Calculated properties

According to optB86b-vdW, Al2MoNaF6 (Fm-3m, #225) (on the lattice of NaMoTl2F6) has a net magnetization of 0.30 Bohr magnetons per atom.
At the DFT-LDA level, RhMn2B2 (Cmmm, #65) shows a net magnetization of 0.96 Bohr magnetons per atom.
According to AM05, SnCo2Mn (P4/mmm, #123) has a net magnetization of 1.25 Bohr magnetons per atom. In experiments on SnCo2Mn (Fm-3m), the saturation moment per atom is 1.225 μB (polycrystal, 4.2 K, magnetisation at 70 kOe).
According to PBEsol+SOC, Mn2InGa2 (Cmmm) (remark: not the ground state) has a net magnetization of 1.11 Bohr magnetons per atom.
At the DFT (PBEsol) level, ZnCoZrSc (P4mm, #99) shows a net magnetization of 0.12 Bohr magnetons per atom.
According to rev-vdW-DF2, Pd5V (Cmmm, #65) has a net magnetization of 0.13 Bohr magnetons per atom.
At the vdW-DF-cx level, VFe2Cu (I-4m2) (remark: doubtful) shows a net magnetization of 0.70 Bohr magnetons per atom.
At the HSEsol level, PdFeZr2 (P4/mmm, #123) shows a net magnetization of 0.36 Bohr magnetons per atom.
At the r2SCAN meta-GGA level, Co6NbHfSc4 (I4/mmm, #139) shows a net magnetization of 0.29 Bohr magnetons per atom.
According to DFT (PBEsol), Fe3Ge (Pm-3m, #221) (-0.8% biaxial strain in the (001) plane) has a net magnetization of 1.55 Bohr magnetons per atom. When unstrained Fe3Ge (cubic, Pm-3m) is measured, the saturation moment per atom is 1.65 μB.
According to DFT-LDA, Mn3Si (Pm-3n, #223) has a net magnetization of 0.25 Bohr magnetons per atom.
At the DFT (PBEsol) level, Ni4PdCo (P3m1, #156) (+2.4% uniaxial strain along [11-20]) shows a net magnetization of 0.76 Bohr magnetons per atom.